According to PBE, a (0001)-oriented surface of C40 niobium disilicide (13.2 Å thick film) has a ⟨dNN⟩ of 2.584 angstrom, a slab thickness between the outermost nuclei of 11.09 angstrom and a minimum atomic pair distance r_min of 2.556 angstrom.
According to r2SCAN, a two-dimensional (2D) nanosheet of beta-gallium(II) sulfide (1-layer) (remark: doubtful: it includes the strain energy of another functional's geometry) has a heat of formation of -0.79 eV atom⁻¹.
At the PBE0@PBE level, a (11-20)-oriented surface of 2H-silicon (H-terminated 15.3 Å slab) shows a theoretical Eg (direct) of 2.416 eV. Experiment gives bulk Si (Fd-3m) a smallest direct gap of 3.29 eV (single crystal, 300 K, low-field Schottky-barrier electroreflectance).
At the r2SCAN+D3(BJ) level, 2H-lanthanum dibromide shows a DOS near EF (about ±0.2 eV) of 1.445 states/eV per atom.
At the PBE+D3(BJ) level, a sheet of MoSe2 in P21/m (4 layers) shows a work function of 5.05 eV. When MoSe2 (hexagonal monolayer, P63/mmc) is measured, the work function is 4.27 eV (monolayer, 300 K, UPS secondary electron onset).
According to PBEsol, InPN2O in Cm has a density ρ of 4.763 g/cm^3, a ⟨dNN⟩ of 1.719 angstrom, a lattice constant a of 5.434 angstrom, a length of lattice vector b of 8.957 angstrom, a lattice parameter c of 5.440 angstrom and a conventional unit cell angle β of 91.87 deg.
At the HSE06@PBE level, monoclinic zinc metasilicate in Cm, no. 8 shows a theoretical widest DOS gap near the Fermi level EF of 2.979 eV and a theoretical energy gap between occupied and unoccupied states of 2.979 eV.
At the PET-OMat-S (machine-learned potential) level, gallium phosphide shows a longitudinal wave velocity of the polycrystalline aggregate of 5.942 km s⁻¹, a transverse acoustic velocity vT in polycrystalline form of 3.523 km s⁻¹ and an elastic Debye temperature θD of 422.0 K. As measured, GaP (F-43m) has a longitudinal speed of sound of 6.3 km/s, a transverse speed of sound of 3.75 km/s and a Debye temperature of 460 K (zincblende, 0 K).
According to PBEsol, Ru2GaP in P21 has a B0 of 198 GPa.
At the PBE level, tetragonal SrCaRu2O6 in I-42m, no. 121 (remark: doubtful: it includes the strain energy of another functional's geometry) shows a heat of formation of -1.77 eV atom⁻¹.
At the PET-MAD-S 1.6 (machine-learned potential) level, orthorhombic Ba2SiGe3 in Imm2, no. 44 shows an arithmetic mean of the Voigt and Reuss shear moduli of 24.96 GPa, a modulus of elasticity (Hill average) of 62.45 GPa, a maximum zone-centre phonon frequency ω_max of the modelled cell of 327.0 cm⁻¹ and a ΔH_mix relative to BaGe2 (I41/amd) and BaSi2 (I41/amd) of 1.265 meV/atom.
At the HSE03 level, the (11-20) surface of w-BN in P63mc (3.8 Å film) shows a theoretical E_gap of 3.23 eV. Experiment gives bulk BN (hexagonal, P63/mmc) a band gap of 6.4 eV (approximate).
According to LDA, a sheet of BP in P63/mmc (2 layers) has an ionization energy of 5.37 eV.
At the HSE06 level, a (101) thin film of germanium dioxide (around 7 angstroms thick, outermost oxygen swapped out for sulfur) shows an electron affinity χ of 4.83 eV.
According to PBEsol, an O dopant on an As site in wurtzite indium arsenide (-2% biaxial strain in the (0001) plane, 1/18 doping) has a lattice constant a of 4.213 angstrom, a lattice parameter c of 7.042 angstrom, a mean dopant-site bond length (CN = 4) of 2.294 angstrom and a volumetric strain based on volume per atom of -1.553 %.
According to PBE, a vanadium dopant on a Zr site in cubic Ba2HfZrO6 in Fm-3m, no. 225 (14.3% V-doped) has a lattice constant a of 8.389 angstrom and a volumetric strain based on volume per atom of -1.141 %.
According to r2SCAN, Mg3SbAs in C2/m has a maximum zone-centre phonon frequency ω_max of the modelled cell of 323.9 cm⁻¹.
At the PBE level, neutral antisite Al on the Sb sublattice in rhombohedral InAlSbBi in R3m, no. 160 (pure-element reservoirs, 28-atom supercell) shows a ΔEf of 1.81 eV.
According to r2SCAN, tetragonal LaOBiTe2 in P4/nmm, no. 129 has a lattice constant a of 4.298 angstrom, a lattice parameter c of 16.03 angstrom, a density ρ of 6.944 g/cm^3, a ⟨dNN⟩ of 2.738 angstrom and a minimum atomic pair distance r_min of 2.433 angstrom.
At the PBE level, a Se dopant on an I site in B1 sodium iodide (1 out of 16) shows a total magnetic moment per cell of 1 μB and a max. atomic spin moment ms of 0.294 μB.
According to optB88-vdW, a (001)-oriented surface of tetragonal Ti5Te4 in I4/m, no. 87 (5.6 Å thick film) has a theoretical E_gap of 0.00 eV.
According to PET-OMAD-S (machine-learned potential), D022 titanium trialuminide has a V/N of 15.6 Å³ per atom.
According to PW91, tetragonal lithium thiogallate in I-42d, no. 122 has a theoretical E_gap of 2.92 eV. As measured, LiGaS2 (Pna21) has a band gap of 4.15 eV.
According to LDA, a two-dimensional (2D) nanosheet of rhombohedral SbScSeTe2 in R3m, no. 160 (2L) (remark: doubtful) has an electron affinity χ of 3.45 eV.